Calculated properties

crystal & space group & system & functional & remark & result & lab value \\
\hline
CuZn$_2$GaS$_4$ & Cm & (010) surface & r2SCAN & - & ionisation energy 5.3 eV & - \\
HfGeAs & P4/nmm & - & r2SCAN & - & volumetric mass density 9.78 g/cm^3; energy relative to competing phases 54 meV per atom; cohesive energy of the solid 5.08 eV per atom; total density of states (TDOS) at E$_F$ 0.31 per eV per atom & - \\
β-Ca$_3$Al$_2$N$_4$ & - & - & r²SCAN+U, scaled to measurement & - & Mn²⁺ emission energy (r2SCAN+U) 1.68 eV & - \\
GeAs$_4$Se$_7$ & P$\bar{3}$m1 & - & an optimally tuned hybrid (PBE-based, with a spin-orbit correction) & - & computed E$_g$^dir − E$_g$ (optimally tuned hybrid) 0.00 eV & - \\
InGa$_3$N$_4$ & Cm & - & r2SCAN & - & computed E$_g$ 1.4 eV & InGa3N4 (alloy, P63mc): band gap = 2.55 eV (film, 105 nm, 295 K, optical transmission) \\
two-layer pseudowollastonite (monocalcium silicate) & - & - & r2SCAN & - & single-particle level of the hole polaron measured from the VBM 2.72 eV; E$_{ST}$(h⁺) 1.048 eV & - \\
Cu$_{15}$Al$_4$Sn & P4/mmm & - & r2SCAN & - & bulk elastic modulus 146 GPa & - \\
BaSi2-type strontium digermanide & - & - & r²SCAN+rVV10 & - & bulk elastic modulus 39 GPa & - \\
CuHg$_2$AlS$_4$ & I$\bar{4}$ & interstitial hydrogen atom (H$_{i}$) & the study of a defect (r²SCAN, against HSE06's band edges) & - & E$_f$(defect) at E$_F$ = (E$_V$ + E$_C$)/2 for the most favorable chemical potentials 1.04 eV & - \\
Ga$_3$O$_3$(PO$_4$) & R3m & carriers: holes & HSE06 & - & smallest principal hole effective mass (HSE06) 2.60 m_0; maximum effective mass of holes over all directions with the HSE06 hybrid functional 3.17 m_0; assured m*$_{DOS}$,h (HSE06) 2.78 m_0; hole Fermi surface complexity factor (HSE06) 4.5; assured hole Fermi surface complexity factor (HSE06) 1.6; HSE06 minimum direct VB1–VB2 splitting near the VBM 0.01 eV & - \\
vanadium(II) oxide (VO) & Pmmn & (010) surface & the study of adsorption in HSE06 (starting from r²SCAN's structures) & - & CO adsorption energy (HSE06) -1.06 eV; H$_2$O adsorption energy (HSE06) -0.54 eV; E$_{ads}$(CO) − E$_{ads}$(H$_2$O) (HSE06) -0.52 eV & - \\
MnPt2 & I41/amd & - & r2SCAN & - & mean E$_{vac}$ for a set of vacancies 1.46 eV & - \\
Mg31Ru32GaP32 & Cm & - & r2SCAN & - & cell volume per atom 15 Å^3/atom & - \\
A-site-ordered perovskite calcium copper ruthenate & - & neutral vacant oxygen site (VO) & PBEsol & - & change in net spin moment caused by a single vacancy 0.00 μB & - \\
Mg$_3$Au$_6$Zn & P2$_1$/m & (010) surface & r2SCAN & - & work function φ 4.4 eV & - \\
CaPtIn & Pnma & - & r²SCAN+rVV10 & - & shear modulus 30 GPa; Young's modulus of elasticity 81 GPa & - \\
Ag16Hg7PdGe8O32 & P1 & - & r2SCAN & - & shear modulus 15 GPa; Young's modulus of elasticity 43 GPa & - \\
YRu2 & P63/mmc & (0001) surface & r²SCAN+rVV10 & - & work function φ 2.8 eV & - \\
Co$_3$Pd & P6$_3$/mmc & (10$\bar{1}$0) surface & r2SCAN & - & γ$_{surf}$ 1.9 J/m² & - \\
Y$_3$SnTe$_2$ & C2/c & (10$\bar{1}$) surface & r²SCAN+rVV10 & - & γ$_{surf}$ 0.7 J/m² & - \\
CuAl8 & I4/mmm & - & r2SCAN & - & cell volume per atom 15 Å^3/atom & - \\
TmCu2Ge2 & I4/mmm & (103) surface & r2SCAN & - & work function φ 4.2 eV & - \\
CaYBiSe$_4$ & P2/m & - & r²SCAN+rVV10 & - & volumetric mass density 5.47 g/cm^3; energy relative to competing phases 26 meV per atom; cohesive energy of the solid 4.43 eV per atom & - \\
bixbyite yttrium sesquioxide & - & (111) surface & r²SCAN+U & with the NH3 split & adsorption energy E$_{ads}$ of NH$_3$ on a surface metal or metalloid cation -1.35 eV & - \\
Ni$_{13}$Ir$_3$ & Amm2 & - & r2SCAN & - & maximum atomic magnetic moment μ$_{max}$ 0.95 μB; magnetization 0.77 T; Fermi-level spin polarization magnitude 56 %; magnetic energy difference ΔE = E$_{other}$ − E$_{FM}$ (lowest-energy other order) 53 meV per magnetic atom & - \\
NiAs-type palladium monotelluride & - & - & r²SCAN+rVV10 & - & magnetic moment 0.0 μB per atom & - \\
InSeS & P21/c & - & r²SCAN+rVV10 & - & magnetic moment 0.0 μB per atom & - \\
SmBi$_3$O$_6$ & R3 & (0001) surface & r2SCAN & - & γ$_{surf}$ 0.4 J/m² & - \\
InAlS$_3$ & P6$_1$ & - & HSE06 & - & computed E$_g$ 3.4 eV & - \\
VCr$_2$AlB$_4$ & Pmmm & - & PBEsol & - & bulk elastic modulus 260 GPa & - \\
Ti$_3$Ta$_2$MoB$_4$ & Amm2 & (001) surface & r2SCAN & on the first side of (001), next to Ti & r2SCAN H$_2$O* dissociation barrier 0.06 eV; r2SCAN transition-state energy for H$_2$O dissociation -1.418 eV & - \\
Hf4ZrN5 & I4/m & (310) surface & r2SCAN & - & γ$_{surf}$ 1.6 J/m² & - \\